DFT results

Fe6PtCo in P4/mmm (+1.5% biaxial strain in the (110) plane) was studied in PBEsol, where its lattice constant a equals 4.039 Å, its lattice constant c equals 5.845 Å, its density equals 10.27 g/cm³, its mean distance to the nearest neighbour equals 2.470 Å, its shortest distance from Co to its first shell of neighbours equals 2.446 Å and its longest distance from Co to its first shell of neighbours equals 2.446 Å. GaAlAsSb in P3m1 was studied in PBE, where its lowest optical phonon at the zone centre (negative if imaginary) equals 50.99 cm⁻¹. pyrochlore AgTaO$_{3}$ in Fd-3m (biaxially strained by -2.4% in the (110) plane) was studied in HSE06, where its theoretical smallest direct gap equals 3.031 eV. Within HSE06, CuGaPCl in R3m (uniaxially strained by +4.5% along [0001]) is found to have a theoretical smallest direct gap of 2.335 eV. Mn$_{2}$Pt$_{3}$Si$_{2}$ in Pbam was studied in PBE, where its lattice constant a equals 6.225 Å, its lattice constant b equals 8.640 Å and its lattice constant c equals 3.946 Å. Within SevenNet-l3i5 (machine-learned potential), Li$_{3}$Al$_{2}$Bi$_{2}$ in C2/m ((010) biaxial strain, ε$_{∥}$ = +2%, ε$_{⊥}$ = 0) (remark: doubtful: it relaxed to a cell whose proportions differ from the given one's by over 8%) is found to have an energy relative to the unstrained cell of 4.534 meV/atom and a mean in-plane stress, positive in tension of 1.417 GPa. Within MACE-MPA-0 (machine-learned potential), MoCoNi in I4mm is found to have a shear modulus (Hill average) of 68.15 GPa, a Young's modulus (Hill average) of 182.0 GPa, an elastic constant C11 of 314.3 GPa, an elastic constant C12 of 101.1 GPa, an elastic constant C13 of 153.9 GPa and an elastic constant C33 of 218.2 GPa. Within PET-OMat-S (machine-learned potential), IrCoAgAl in F-43m (remark: without LO-TO splitting) is found to have a highest zone-center phonon frequency of 261 cm-1. Within LDA, ordered Sc$_{0.5}$Al$_{0.5}$N in P3m1 (keeping the GaAlN$_{2}$ lattice) is found to have a mean distance to the nearest neighbour of 1.856 Å and a mean distance from the Sc site to its 4 nearest neighbours of 1.961 Å. In$_{2}$GaNAs$_{2}$ in P3m1 was studied in r²SCAN, where its density of states within about 0.2 eV of the Fermi level equals 0.095 states/eV per atom. Si4GeSn3 in Cm (-4.5% biaxial strain in the (001) plane) was studied in SevenNet-0 (machine-learned potential) (remark: doubtful: it relaxed to a cell whose proportions differ from the given one's by over 8%), where its energy relative to the unstrained cell equals 23.58 meV/atom and its mean in-plane stress, positive in tension equals -3.316 GPa. Within rev-vdW-DF2, ZnC2S4 in P21/c (-1% uniaxial strain along [001]) is found to have a theoretical band gap of 0.0 eV. Within CHGNet 0.3.0 (machine-learned potential), CaZn$_{5}$ in P6/mmm is found to have a bulk modulus of 61 GPa. Within Stillinger-Weber (force field), CdZn$_{5}$S$_{6}$ in P3m1 (biaxially strained by +2% in the (0001) plane) is found to have an energy relative to the unstrained cell of 6.667 meV/atom and a mean in-plane stress, positive in tension of 2.705 GPa. KScZr$_{2}$O$_{6}$ in I-42m was studied in PBEsol, where its volume equals 13 Å³/atom. NaMg$_{4}$LaSb$_{4}$ in P2/m was studied in PET-OMat-S+D3(BJ) (machine-learned potential), where its lowest optical phonon at the zone centre (negative if imaginary) equals 59.52 cm⁻¹. Ti2TaCo6Al3 in Pmm2 was studied in MACE-MPA-0 (machine-learned potential) (remark: without LO-TO splitting), where its highest zone-center phonon frequency equals 419 cm-1. Cu$_{2}$AlGaO$_{4}$ in Imm2 was studied in PBEsol, where its mean electron effective mass equals 0.55 m_e. When Ca5Ga2As6 (Pbam) is measured, the volume is 23.90 Å³/atom (diffraction). Within PBEsol, Ca5Ga2As6 in Pbam is found to have a volume of 23 Å³/atom. MgYV2O6 in P21 was studied in PBE+U, where its largest spin moment on one atom equals 1.850 μB. TlPO$_{3}$ in P-42$_{1}$c (uniaxially strained by -1% along [001]) was studied in PBEsol, where its mean transverse strain equals 0.314 %. Ni$_{2}$VTeO$_{6}$ in R3 was studied in r²SCAN, where its largest spin moment on one atom equals 1.640 μB. Within PBE, a two-dimensional structure of ordered VCl$_{1.5}$Br$_{1.5}$ (keeping the Ti$_{2}$Cl$_{3}$Br$_{3}$ lattice) is found to have a net magnetic moment of 0.5 μB/atom. CrWN$_{2}$ in Cm was studied in HSE03, where its theoretical band gap equals 0.0 eV.